{"formula": "La6Al3ZnCd2", "sg": "Cmmm", "xc": "vdW-DF3-opt2", "electronic DOS in a window of about ±0.4 eV centered on the Fermi energy [states/eV per atom]": 0.820}
{"formula": "manganese aluminum boride MAB phase", "case": "(001) biaxial strain, ε = +2%", "xc": "DFT (r2SCAN)", "electronic DOS in a window of about ±0.2 eV centered on the Fermi energy [states/eV per atom]": 0.345, "spin polarization around the Fermi energy [%]": 42.37, "max. atomic spin moment m_s [μB]": 0.582, "strain energy [meV atom⁻¹]": 12.22, "average in-plane stress (σ_xx + σ_yy)/2 (tensile > 0) [GPa]": 10.41, "experimental value": "unstrained Mn2AlB2 (Cmmm): ordered moment = 0.71 μB (for Mn, 1.6 K, neutron powder diffraction)"}
{"formula": "Ca2RhPdGa", "sg": "Imm2", "xc": "DFT (PBEsol)", "bulk modulus K [GPa]": 77}
{"formula": "wurtzite magnesium selenide", "sg": "P63mc", "case": "(10-10) biaxial strain, ε = -1.2%", "xc": "hybrid DFT (HSE06)", "theoretical minimum vertical band gap [eV]": 3.672, "experimental value": "unstrained MgSe (zinc blende, F-43m): band gap = 4.05 eV (300 K)"}
{"formula": "orthorhombic Li2GeSe2Te", "sg": "Imm2", "case": "(001) biaxial strain, ε = +1.5%", "xc": "DFT (r2SCAN)", "average volume per atom [Å³ per atom]": 26}
{"formula": "trigonal Al3B3As4Sb2", "sg": "P3m1", "case": "(0001) biaxial strain, ε = -1.5%", "xc": "DFT (PBEsol)", "remark": "without LO-TO splitting", "highest-frequency Γ mode without LO–TO splitting [1/cm]": 615}
{"formula": "rhombohedral barium magnesium oxide Ba3MgO4", "sg": "R-3c", "xc": "DFT-LDA", "average volume per atom [Å³ per atom]": 18}
{"formula": "monoclinic In6Al2N5As3", "sg": "Cm", "xc": "DFT (PBEsol)", "formation energy [eV per atom]": -0.1}
{"formula": "rhombohedral copper molybdenum bromide Cu2MoBr6", "sg": "R-3", "xc": "DFT (r2SCAN)", "remark": "doubtful: it includes the strain energy of another functional's geometry", "formation energy [eV per atom]": -0.7}
{"formula": "rhombohedral ordered Mg0.5Cd0.5Se", "sg": "R3m", "xc": "MACE-MPA-0 (machine-learned potential)", "remark": "without LO-TO splitting", "highest-frequency Γ mode without LO–TO splitting [1/cm]": 293}
{"formula": "tetragonal Na2HfBrI5", "sg": "I4mm", "xc": "DD-r2SCANH+SOC", "theoretical minimum vertical band gap [eV]": 4.046}
{"formula": "tetragonal In3IrAu2 intermetallic", "sg": "P4/mmm", "xc": "vdW-DF-cx", "electronic DOS in a window of about ±0.2 eV centered on the Fermi energy [states/eV per atom]": 0.387}